First-principles data

Si4GeC3 [P-43m]
functional: optB88-vdW
remark: doubtful
DOS within ~0.4 eV of E_F: 0.099 states/eV per atom

vanadium manganese silicide (VMn2Si) [Fm-3m]
functional: GGA-PBEsol
DOS within ~0.2 eV of E_F: 0.715 states/eV per atom
mean carrier speed at the Fermi energy: 2.454 10⁵ m/s
near-E_F spin polarization: -32.32 %
max. atomic spin moment m_s: 0.496 μ_B

platinum disulfide [P-3m1]
functional: r2SCAN+rVV10
remark: doubtful: it relaxed to a cell whose proportions differ from the given one's by over 8%
cell volume per atom: 18.7 Å3/atom
experiment: volume = 18.26 Å³/atom (diffraction)

CoC2N2S2 [C2/m], two-dimensional structure, layer count 3
functional: rVV10
mean nearest-neighbour distance: 1.410 Å
distance between the outermost atomic planes: 14.47 Å
average spacing between neighboring layers: 5.719 Å